CeRhGe3 (I4mm) by r2SCAN meta-GGA => volume 19.5 Å³ per atom
Na3Al3P4 (P-43m) by r²SCANh => volume 20.7 Å³ per atom
YFe2Ni2 (I4/mmm) by DFT (PBE) => volume 15.3 Å³ per atom
Fe2VSn (I4/mmm) by DFT (PBE) => volume 13.6 Å³ per atom [expt.: Fe2VSn (Fm-3m): volume 13.23 Å³/atom (diffraction)]
dinickel diphosphate (P-31m) by r²SCAN+rVV10 => volume 11.6 Å³ per atom [expt.: Ni2P2O7 (P21/c): volume 10.71 Å³/atom (diffraction)]
Tl4TiSe4 (P21/c) by r²SCAN+rVV10 => volume 30.3 Å³ per atom
Li2HgGeSe4 (Pmn21) by r²SCAN+rVV10 => volume 24.4 Å³ per atom
Nb2Re (P-3m1), no spin by r2SCAN meta-GGA => volume 16.6 Å³ per atom
Sc4Pt7Ga6 (Im-3m) by DFT (PBEsol) => volume 16.1 Å³ per atom
GdCo4B4 (P42/n) by r2SCAN meta-GGA => volume 10.1 Å³ per atom
Ba2ZrS6 (P42/nmc) by r²SCAN+rVV10 => volume 24.3 Å³ per atom
Mn5Be2CN (Pmm2) by r²SCAN+rVV10 => volume 11.4 Å³ per atom
HfWC2 (R-3m) by r2SCAN meta-GGA => volume 11.3 Å³ per atom
YHBr (R-3m) by r²SCAN+rVV10 => volume 20.2 Å³ per atom
potassium hexachlorotantalate(V) (C2/c) by r²SCAN+rVV10 => volume 25.9 Å³ per atom
Tl2MgBr4 (Cmmm) by r²SCAN+rVV10 => volume 37.2 Å³ per atom